Simulation summary

Q: What does r2SCAN give for rhombohedral Al3B2N4Sb in R3m, rhombohedral (remark: without LO-TO splitting)?
A: The maximum zone-center phonon frequency (no LO-TO splitting) is 1132 cm⁻¹.

Q: What does MS-B86bl give for tetragonal ScCoAl2 in P4/mmm, tetragonal?
A: The density of states within about 0.4 eV of the Fermi energy is 0.705 states/eV per atom.

Q: What does MS2 give for TiTaSb in I4/mmm?
A: The theoretical bandgap energy is 0.00 eV.

In the lab, K2S2O5 (P21/m) shows a = 6.921, b = 6.16, c = 7.537 Å (single crystal, 298 K, single-crystal X-ray diffraction, on the paper's own axes). In the lab, unstrained K2S2O5 (K0_1 type, P21/m) shows a density of 2.34 g/cm³.
Task: estimate the HSE06 result for monoclinic K2S2O5 in P21/m, monoclinic (-2.25% biaxial strain in the (001) plane).
Answer: cell parameter a 6.836 Å, b-axis length 6.055 Å, lattice parameter c 8.000 Å, ρ_calc 2.262 g/cm3, avg. NN distance rNN 1.755 Å and shortest bond length from K to its first coordination sphere 2.672 Å

Task: estimate the PBEsol result for hexagonal Ti4ZnC2Sb in P-6m2, hexagonal.
Answer: electrical resistivity at 300 K 32.8 micro-ohm cm

Task: estimate the r2SCAN+SOC result for TaNb3B4 in Cm.
Answer: density of states within about 0.2 eV of the Fermi energy 0.236 states/eV per atom

Task: estimate the N12 result for orthorhombic Cs2MgZnAg2Se4 in C222, orthorhombic.
Answer: ε(0) 10.7

Task: estimate the r2SCAN result for MnCo in Pmma.
Answer: magnetization M 0.66 μB per atom

Q: What does r2SCAN give for cubic HfPdAgAl in F-43m, cubic (on the lattice of HfPdAgIn)?
A: The density of states within about 0.2 eV of the Fermi energy is 0.393 states/eV per atom, the average band velocity magnitude at EF is 5.442 10⁵ m/s, the polarization-averaged intraband plasma energy is 4.225 eV and the direction-averaged resistivity scaling figure of merit (ρ0λ) is 16.13 10⁻¹⁶ Ω m².

Q: What does r2SCAN+rVV10 give for orthorhombic Si2Se in Cmcm, orthorhombic (at 2 GPa)?
A: The cell parameter a is 3.872 Å, the b-axis length is 18.83 Å, the lattice parameter c is 3.588 Å, the ρ_calc is 3.431 g/cm3, the avg. NN distance rNN is 2.305 Å and the mean bond length between the Se site and its 2 nearest neighbours is 2.310 Å.

Task: estimate the BLYP result for Ti2RhPtGa2 in P-6m2.
Answer: V/N 15.9 Å3/atom

Q: What does MACE-MPA-0 (machine-learned potential) give for AlN in F-43m (-1.5% uniaxial strain along [111], other dimensions held)?
A: The E(ε) − E(0) is 3.297 meV/atom and the axial stress under uniaxial loading (tensile positive) is -6.668 GPa.

Q: What does PBEsol give for tetragonal AlO in I4/mmm, tetragonal?
A: The V/N is 12.8 Å3/atom.

Task: estimate the PET-OMAD-S (machine-learned potential) result for orthorhombic Ta3W4Nb in Pmm2, orthorhombic.
Answer: V/N 16.9 Å3/atom

Q: What does r2SCAN give for cubic Lu3Zr in Pm-3m, cubic (on the lattice of Sc3Zr)?
A: The electrical resistivity at 300 K is 65.4 micro-ohm cm.

Task: estimate the LDA result for Hf2AlN in Immm.
Answer: V/N 15.0 Å3/atom